DFT results

tetragonal Na₂PtH₄ (I4/mmm, tetragonal) | PBE | a-axis length: 5.270 Å | c-axis length: 6.726 Å | crystallographic density Dx: 4.358 g/cm3 | mean nearest-neighbour distance: 1.902 Å | mean nearest-neighbour (NN) distance of sodium for a coordination number of 8: 2.518 Å [experimental value: a = 5.274, c = 6.788 Å (powder diffraction)]
trigonal ordered ZnS₀.₈₇₅Te₀.₁₂₅ (P3m1, trigonal), gallium replacing zinc (GaZn) (site 6 of 8), 12.5% Ga | PBEsol (remark: doubtful) | a-axis length: 3.917 Å | c-axis length: 24.96 Å | average nearest-neighbor distance at the 4-coordinate dopant site: 2.360 Å | per-atom volume change ΔV/V0: 2.433 %
tetragonal ZrOSe (P4/nmm, tetragonal) | HSE03 | computed maximum bandgap in the neighbourhood of the Fermi energy: 1.205 eV | computed HOMO-LUMO gap: 1.205 eV
trigonal GeSi₂ (P3̄m1, trigonal), bismuth replacing germanium (BiGe), under +1% of biaxial strain in the (0001) plane ({111} on the underlying cubic axes), 1 in 8 | LDA (remark: doubtful) | total spin moment per cell: 0.000 μB | largest single-site spin moment (m_max): 0.000 μB
zinc blende silicon carbide, phosphorus replacing silicon (PSi), 1 in 16 | MS2 (remark: doubtful: it includes the strain energy of another functional's geometry) | energy of substitution: 1.64 eV
TaNbAs2 (Imm2), Zr substituting for Nb, 20% Zr | r2SCAN | a-axis length: 3.467 Å | b-axis lattice constant: 3.466 Å | c-axis length: 11.81 Å | average nearest-neighbor distance at the 6-coordinate dopant site: 2.673 Å | per-atom volume change ΔV/V0: 1.435 %
trigonal ordered ZnS₀.₇₅Se₀.₂₅ (P3m1, trigonal), (112̄0) slab, 5.7 Å film | HSE06 | computed bandgap: 3.75 eV
In3GaTe4 (I-42m), Al substituting for Ga, 1 in 4 | r2SCAN | energy of substitution: -0.43 eV
monoclinic TaMoSe₄ (Cm, monoclinic), isolated sheet, 2 layers | r2SCAN | density of states within about 0.2 eV of the Fermi energy: 0.546 states/eV per atom
tetragonal NiFe (P4/nmm, tetragonal), (110) slab, 5.3 Å film | MACE-MPA-0 (machine-learned potential) | γ_surf: 2.41 J m⁻²
monoclinic HfSn₂SiO₈ (C2, monoclinic) | PBE | mixing enthalpy with respect to C2 HfSi₃O₈ and C2 HfSn₃O₈: 17.61 meV per atom
orthorhombic hafnium silicate (Cmmm, orthorhombic), neutral oxygen vacancy (VO) (next to 2 Si), 24-atom cell | PBE0@PBE | computed maximum bandgap in the neighbourhood of the Fermi energy: 3.270 eV | computed HOMO-LUMO gap: 1.308 eV [experimental value: undoped HfSiO4 (amorphous): band gap 6.0 eV]
monoclinic chromium(III) chloride | HSE06 | computed bandgap: 3.79 eV [experimental value: optical gap 3.1 eV (monoclinic layered, optical transmission)]
triclinic BiSi₁₅ (P1, triclinic), middle pair | WC (remark: doubtful: it includes the strain energy of another functional's geometry) | energy of the pair relative to the two isolated defects: 0.312 eV
BeZrB, thin (112̄0)-oriented layer, about 8 Å thick (on the ordered crystal's own axes), with Ti for the outermost Be | PBEsol | work function Φ: 3.63 eV
HfSnSeSTe₂, isolated sheet | PBEsol | work function Φ: 5.58 eV
epsilon-Cu₃Sn (Pmmn, orthorhombic), bismuth replacing tin (BiSn), 12.5% Bi | r2SCAN | density of states within about 0.4 eV of the Fermi energy: 0.245 states/eV per atom
tetragonal Cs₂PbSnCl₆ (P4/mmm, tetragonal) | LDA | electron effective mass: 0.20 mₑ
tetragonal tungsten trioxide (P4/ncc, tetragonal) | HSE06 | computed direct gap Eg,dir: 2.355 eV [experimental value: WO3 (P21/c): smallest direct gap 3.5 eV (direct optical gap, photoelectrochemical)]
orthorhombic BaSnGe₂ (Cmcm, orthorhombic) | PET-OMAD-S (machine-learned potential) | G_VRH: 18.61 GPa | Young's modulus E in the Hill approximation: 47.59 GPa | highest Gamma-point phonon wavenumber of the calculated cell: 179.2 cm^-1 | mixing enthalpy with respect to P63/mmc BaSn₃ and P63/mmc BaGe₃: 29.28 meV per atom | Hill-averaged Poisson ratio: 0.278 | longitudinal sound speed in the polycrystalline material: 3.117 km/s
monoclinic ordered Hf₀.₅Zr₀.₅N (Pm, monoclinic), neutral nitrogen vacancy (VN) (site 1 of 6), 24-atom cell | PBEsol | density of states within about 0.4 eV of the Fermi energy: 0.315 states/eV per atom
orthorhombic CaZn₂Cu₃ (Cmmm, orthorhombic) | LDA | density of states within about 0.4 eV of the Fermi energy: 0.433 states/eV per atom
SbAlSe3 (P3m1), neutral Al vacancy, 35-atom cell | PBE+D3(BJ) | average outward movement of the atoms coordinating the defect site: -0.043 Å | maximum host-atom displacement: 0.201 Å
tetragonal SrYCoO₄ (I4mm, tetragonal) | PBEsol | average volume per atom: 11.6 Å3/atom
Cs2HfS3 (P21/m), (010) surface, 7.7 Å film | PET-MAD-S 1.6 (machine-learned potential) | γ_surf: 0.18 J m⁻²
HfZrS₃Te, neutral tellurium-on-sulfur antisite defect (TeS) (site 2 of 3) in a sheet, 36-atom cell | HSE06 | computed maximum bandgap in the neighbourhood of the Fermi energy: 0.511 eV | computed HOMO-LUMO gap: 0.511 eV
cubic ordered AlSb₀.₇₅P₀.₂₅ (P4̄3m, cubic) | PBEsol | crystallographic density Dx: 3.919 g/cm3 | mean nearest-neighbour distance: 2.515 Å | a-axis length: 5.978 Å | mean nearest-neighbour (NN) distance of antimony for a coordination number of 4: 2.642 Å | mean nearest-neighbour (NN) distance of phosphorus for a coordination number of 4: 2.439 Å
zinc-blende BP (F-43m), neutral P-on-B antisite, 32-atom cell | PBE+D3(BJ) | computed maximum bandgap in the neighbourhood of the Fermi energy: 0.585 eV | computed HOMO-LUMO gap: 0.000 eV [experimental value: undoped BP (F-43m): band gap 2.1 eV]
rhombohedral RuCuAl₄ (R3̄m, rhombohedral), (112̄0) slab, 8.2 Å film | PBE | work function Φ: 4.40 eV
rhombohedral ordered InP₀.₂As₀.₈ (R3m, rhombohedral), (112̄0) slab, 8.6 Å film | r2SCAN | computed bandgap: 1.24 eV
rhombohedral K₄ZnP₂ (R3̄m, rhombohedral), (112̄0) slab, 8.5 Å film | PBE | mean nearest-neighbour distance: 2.780 Å | height difference between the highest and lowest nuclei in the film: 5.752 Å | smallest interatomic separation: 2.218 Å
calcite-type ScBO3 (R-3c), N substituting for O, 16.7% N | PBE | total spin moment per cell: 1 μB | largest single-site spin moment (m_max): 0.405 μB